Task: estimate the r2SCANh result for BiO2 (space group C2/c).
Answer: theoretical band gap 2.42 eV
As measured, BiO2 (C2/c) has an optical gap of 2.0 eV (monoclinic, powder, UV-Vis diffuse reflectance).

Q: What does HSE06 hybrid DFT give for scheelite ScVO4?
A: The theoretical band gap is 3.98 eV.
In experiments on ScVO4 (I41/amd), the optical gap is 3.49 eV (77 K, lowest band of the luminescence excitation spectrum).

Task: estimate the HSE06 hybrid DFT result for Lu2HgO4 (space group C2/m).
Answer: theoretical band gap 3.55 eV

Q: What does r2SCAN+rVV10 give for BaLaSmCuO5 (space group Cmmm) (remark: 4f levels left out)?
A: The theoretical band gap is 1.25 eV.

Task: estimate the r2SCAN meta-GGA result for Cr3Te4 (space group C2/m).
Answer: theoretical band gap 0.00 eV

Task: estimate the r2SCAN meta-GGA result for Sr6BiO8 (space group Fm-3m).
Answer: theoretical band gap 0.00 eV

Q: What does HSE06 hybrid DFT give for LaTeI (space group Pnma)?
A: The theoretical band gap is 2.75 eV.

Q: What does HSEsol give for Cs2Te2 (space group Pbam)?
A: The theoretical band gap is 1.79 eV.

Task: estimate the r2SCAN meta-GGA result for Ca3Ni4Sn4 (space group I-43m).
Answer: theoretical band gap 0.00 eV

Q: What does r2SCAN meta-GGA give for Y3ThAs4 (space group Cmmm)?
A: The theoretical band gap is 0.00 eV.

Q: What does r2SCAN meta-GGA give for ZrTi2Ni (space group Cmcm)?
A: The theoretical band gap is 0.00 eV.

Task: estimate the HSE06 hybrid DFT result for roterbärite (BiCuPdSe3).
Answer: theoretical band gap 1.00 eV

Task: estimate the r2SCAN meta-GGA result for Sr2Fe3O3Se2 (space group Pbam).
Answer: theoretical band gap 0.93 eV

Task: estimate the HSE06 hybrid DFT result for olivine-type Ca2GeS4.
Answer: theoretical band gap 3.69 eV

Task: estimate the HSE06 hybrid DFT result for K2ZrSe3 (space group Cmc21).
Answer: theoretical band gap 2.27 eV

Q: What does HSE06 hybrid DFT give for Cd4ZnS5 (space group I-4)?
A: The theoretical band gap is 2.28 eV.

Task: estimate the HSE06 hybrid DFT result for Cr2Ta2O11 (space group R-3m).
Answer: theoretical band gap 3.15 eV

Task: estimate the r2SCAN+rVV10 result for Ca2AsI (space group R-3m).
Answer: theoretical band gap 1.78 eV

Task: estimate the r2SCAN meta-GGA result for orthorhombic ZnAs.
Answer: theoretical band gap 0.61 eV
When it is measured, the band gap is 0.9 eV (diffuse reflectance).

Task: estimate the r2SCAN meta-GGA result for Ir5Ge7 (space group I4mm).
Answer: theoretical band gap 0.00 eV

Task: estimate the HSE06 hybrid DFT result for LiVP2O7 (space group P21).
Answer: theoretical band gap 3.32 eV

Q: What does HSE06+D3 give for CsCrO3F (space group Cc)?
A: The theoretical band gap is 4.60 eV.

Q: What does HSE06 hybrid DFT give for orthorhombic La2Ti2O7 (space group Cmc21)?
A: The theoretical band gap is 4.40 eV.
When La2Ti2O7 (P21) is measured, the optical gap is 4.0 eV.

Task: estimate the HSE06 hybrid DFT result for TiSn9O20 (space group C2/m).
Answer: theoretical band gap 3.27 eV

Task: estimate the DD-r2SCANH with spin-orbit coupling result for NaGeN (space group P63mc).
Answer: theoretical band gap 3.08 eV

Task: estimate the DFT (PBEsol) result for Li2Cu3 (space group P-1).
Answer: theoretical band gap 0.00 eV

Task: estimate the DD-r2SCANH result for VBO4 (space group C2221).
Answer: theoretical band gap 5.71 eV

Task: estimate the HSE06 hybrid DFT result for Mg4Te3Se (space group P-4m2).
Answer: theoretical band gap 3.03 eV

Q: What does r2SCAN+rVV10 give for Ta3Te4 (space group P63/m)?
A: The theoretical band gap is 0.00 eV.

Q: What does r2SCAN meta-GGA give for Zr5AlPb3 (space group P63/mcm)?
A: The theoretical band gap is 0.00 eV.

Q: What does HSE06 hybrid DFT give for Ag2CdSnTe3S (space group Cm)?
A: The theoretical band gap is 0.61 eV.

Q: What does HSE06 hybrid DFT give for Cs2Ag2F5 (space group Imma)?
A: The theoretical band gap is 0.00 eV.